Simulation summary

Crystal & Space group & System & Functional & Remark & Result & observed \\
\hline
tetragonal TiBaO3 & - & - & GGA-PBEsol & - & volume 12.8 Å³ per atom & volume 12.81 Å³/atom (298 K, diffraction) \\
PdCo7 & Fmmm & - & GGA-PBEsol & - & density 9.716 g/cm³; mean distance to the nearest neighbour 2.428 Å; lattice constant a 5.008 Å; lattice constant b 7.064 Å; lattice constant c 10.03 Å; mean distance from the Pd site to its 12 nearest neighbours 2.531 Å & - \\
MoTeBr & F-43m & - & GLLB-SC & - & hole mass (harmonic mean over directions) 3.431 m_e & - \\
ordered Sn0.5Ge0.5 & I-4m2 & under biaxial strain of +2.4% in the (001) plane & PET-MAD-S 1.6 (machine-learned potential) & - & energy relative to the unstrained cell 7.500 meV/atom; mean in-plane stress, positive in tension 1.719 GPa & - \\
ordered Hf0.75Ti0.25N & R-3m & under biaxial strain of +1% in the (0001) plane & PET-MAD-S 1.6 (machine-learned potential) & - & volume 11.3 Å³ per atom & - \\
HfTaC2 & Cm & - & r²SCAN & - & formation energy -0.99 eV per atom & - \\
eitelite MgNa2C2O6 & - & at p = 2.5 GPa & GGA-PBE & - & lowest optical phonon at the zone centre (negative if imaginary) 104.1 cm⁻¹; mean electronic relative permittivity 2.497; long-wavelength refractive index (mean over directions) 1.580; birefringence (extraordinary less ordinary index) -0.166 & MgNa2C2O6 (R-3) at ambient pressure: refractive index 1.45 (at 589 nm, along c) \\
ordered GaSe0.5S0.5 & - & ultrathin sheet, uniaxial strain ε_xx = +1%, x ∥ shortest lattice vector & GGA-PBE & - & energy relative to the unstrained cell 0.539 meV/atom; uniaxial stress, positive in tension 0.689 N/m & - \\
MoWS2Se2 & R3m & at p = 1 GPa & rev-vdW-DF2 & - & calculated band gap 0.51 eV & MoWS2Se2 (alloy, P63/mmc): optical gap 1.74 eV (nanostructure, UV-Vis absorbance) \\
SbAlP2 & Cm & - & r²SCAN+rVV10 & - & hole mass (harmonic mean over directions) 0.799 m_e & - \\
HfNbTa2Mo4 & P4/mmm & - & GGA-PBEsol & - & formation energy -0.12 eV per atom & - \\
Sn3STe2 & P-3m1 & -1% uniaxial strain along [0001] & GGA-PBEsol & - & energy relative to the unstrained cell 0.403 meV/atom; uniaxial stress, positive in tension -0.451 GPa & - \\
Mo3InTe3 & P63/m & -1.5% biaxial strain in the (0001) plane & r²SCAN & - & strain normal to the (0001) plane 0.367 % & - \\
ordered Cd0.2Hg0.8S & I-4m2 & - & GGA-PBEsol & - & formation energy -0.29 eV per atom & - \\
Ga2AlN3 & Imm2 & +2% uniaxial strain along [010] & r²SCAN+rVV10+SOC & - & calculated smallest direct gap 2.856 eV & Ga2AlN3 (alloy, P63mc): band gap 4.09 eV (film, photoluminescence peak) \\
CeTe3 & - & ultrathin sheet, in-plane ε_xx = ε_yy = -1% & r²SCAN+rVV10 & - & work function 4.82 eV & - \\
Al7Cu3Ir2Ru2 & P4mm & - & PET-OMAD-S (machine-learned potential) & without LO-TO splitting & highest zone-center phonon 410 cm⁻¹ & - \\
TaAs & I41md & - & GGA-PBE & doubtful: it includes the strain energy of another functional's geometry & formation energy -0.51 eV per atom & - \\
MoNbV2O8 & Cmmm & - & GGA-PBE & - & lattice constant a 6.631 Å; lattice constant b 6.763 Å; density 5.329 g/cm³; mean distance to the nearest neighbour 1.970 Å; shortest distance from O to its first shell of neighbours 1.956 Å; longest distance from O to its first shell of neighbours 2.037 Å & - \\
MoVTaO8 & Cm & uniaxial [001] strain of +1% & PET-OMat-S (machine-learned potential) & - & energy relative to the unstrained cell 0.383 meV/atom; uniaxial stress, positive in tension 0.840 GPa & - \\
half-Heusler MnIrSb & - & - & GGA-PBE & - & density of states within about 0.2 eV of the Fermi level 0.574 states/eV per atom; mean Fermi velocity 4.240 10⁵ m/s; spin polarisation near the Fermi level 24.48 %; largest spin moment on one atom 3.923 μB & - \\
PtGe & F-43m & - & PET-OMAD-S (machine-learned potential) & - & volume 21.3 Å³ per atom & PtGe (Pnma): volume 16.08 Å³/atom (diffraction) \\
Ge2ZrTiO6 & P4mm & - & LDA & doubtful: it includes the strain energy of another functional's geometry & energy relative to the Pmm2 structure -9.80 meV/atom & - \\
Ga5P2As2Sb & I-4m2 & +3.6% biaxial strain in the (001) plane & PET-OMAD-S (machine-learned potential) & - & volume 23.4 Å³ per atom & - \\
In3GaZn2O8 & Cm & - & LDA & - & electron effective mass 0.16 electron masses & - \\
GeSb2SeTe3 & - & ultrathin sheet & GGA-PBE & - & electron effective mass 0.10 electron masses & - \\
GaInPSb & Pmm2 & - & WC & - & calculated band gap 0.00 eV & - \\
CsCr3TaO9 & Pmn21 & - & PBE+U & - & volume 13.2 Å³ per atom & - \\
rocksalt NaBr & Fm-3m & under biaxial strain of +0.75% in the (111) plane & GGA-PBE & - & static dielectric constant 7.1 & unstrained NaBr (NaCl structure, Fm-3m): static permittivity 6.11 (200 K) \\
Ge5Si & P-3m1 & under biaxial strain of -1% in the (0001) plane & SCAN & - & energy relative to the unstrained cell 2.423 meV/atom; mean in-plane stress, positive in tension -2.166 GPa & - \\
KO4Cl & F-43m & - & rev-vdW-DF2 & - & volume 17.5 Å³ per atom & volume 17.37 Å³/atom (diffraction) \\
BaSrHf2O6 & Amm2 & - & SevenNet-l3i5+D3(BJ) (machine-learned potential) & doubtful; without LO-TO splitting & highest zone-center phonon 762 cm⁻¹ & - \\